Calculated properties

Formula  Symmetry  Case  Functional  Remark  Result  experimental value
Li2LaAlO4  I-42m  -  mBJ  -  calculated bandgap energy 4.8 eV  -
ZnWN2  P63/mmc  -  DFT (PBEsol)  -  static dielectric constant ε0 33  -
BaLaPd2Sb2  P-3m1  -  vdW-DF3-opt1  -  density of states within about 0.2 eV of the Fermi energy 0.442 states/eV per atom  -
ordered Ta0.5Nb0.5  Fd-3m  -  DFT (PBEsol)  -  elastic tensor component C44 49.96 GPa; Poisson's ratio νH in the Hill approximation 0.368; polycrystalline longitudinal elastic wave velocity vl 4.582 km/s; transverse sound velocity vt of the polycrystalline aggregate 2.095 km/s; Debye characteristic temperature from elastic data 270.3 K  Ta0.5Nb0.5 (alloy, Im-3m): Debye temperature 260 K (calorimetric, low-temperature specific heat)
K2Na2PbO4  C2/m  -  rSCAN  -  me* 0.38 mₑ  -
Sc2SSe2  Immm  -  DFT-LDA  doubtful: the gap is so narrow that the bands may be inverted  me* 0.41 mₑ  -
RbNa2AgS2  Pnnm  -  r2SCAN+D3(BJ)  doubtful  hole effective mass (harmonic mean over directions) 2.012 mₑ  -
Ni3Ga2In  P4/mmm  -  PET-OMat-S (machine-learned potential)  -  average volume per atom 13 Å³/atom  -
HfWB2  Amm2  -  PET-OMAD-S (machine-learned potential)  -  average volume per atom 11 Å³/atom  -
Bi3SbS3Te3  Pm  -  r2SCAN meta-GGA  -  me* 0.20 mₑ  -
chalcopyrite MgSiP2  -  uniaxial strain ε = +2% along [110]  DFT-LDA  -  calculated direct gap Eg,dir 1.119 eV  unstrained MgSiP2 (chalcopyrite, I-42d): band gap 2.03 eV
LaYO3  Imma  -  G0W0+BSE  -  n at 589 nm including e–h interaction 2.083  -